Calculated properties

## InGaAlAs3 (P3m1)
PET-MAD-S 1.6 (machine-learned potential) results
formation energy: -0.4 eV per atom

## MnSrF4 (I4/mcm)
r²SCAN+rVV10 results
remark: doubtful: it includes the strain energy of another functional's geometry
formation energy: -3.5 eV per atom

## Ge3C5 (Cm)
PBEsol results
remark: doubtful: it includes the strain energy of another functional's geometry
formation energy: 1.0 eV per atom

## Ga3As2Sb (Cm)
LAK results
remark: doubtful: it includes the strain energy of another functional's geometry
formation energy: -0.4 eV per atom

## ScRh3Co3P4 (P-6m2)
PBE results
formation energy: -0.8 eV per atom

## ordered Zn0.25Cd0.75S (Cm), P1 ordering, 46% unlike pairs
AM05 results
formation energy: -0.6 eV per atom

## SnC5Si2 (Cm)
PET-OMat-S (machine-learned potential) results
formation energy: 0.6 eV per atom

## Ti2CaBaO6 (Pm)
PBE results
remark: doubtful: it includes the strain energy of another functional's geometry
formation energy: -3.1 eV per atom

## TiCr3N2 (Imm2)
r2SCAN results
formation energy: -0.5 eV per atom

## Ni8La3B4C2 (Fmmm)
PBE results
formation energy: -0.2 eV per atom

## Ge2Bi2Te5 (R3m)
PET-OMAD-S (machine-learned potential) results
remark: doubtful: it includes the strain energy of another functional's geometry
formation energy: -0.1 eV per atom
expt.: Ge2Bi2Te5 (P-3m1): formation enthalpy -210 kJ/mol (powder, 298 K, EMF of concentration cells)

## Cr2WB3 (C2/m)
r2SCAN results
remark: doubtful: it includes the strain energy of another functional's geometry
formation energy: -0.4 eV per atom

## rock-salt TiC (Fm-3m)
PBEsol+SOC results
remark: doubtful: it includes the strain energy of another functional's geometry
formation energy: -0.9 eV per atom
expt.: formation enthalpy -184.6 kJ/mol (NaCl type, 293 K)

## CdSiCS (P3m1)
BLYP results
remark: doubtful: it includes the strain energy of another functional's geometry
formation energy: 0.5 eV per atom

## GaIn3N2As2 (R3m)
PBE results
formation energy: 0.1 eV per atom

## TiNb (Pmmn)
PBE results
formation energy: 0.1 eV per atom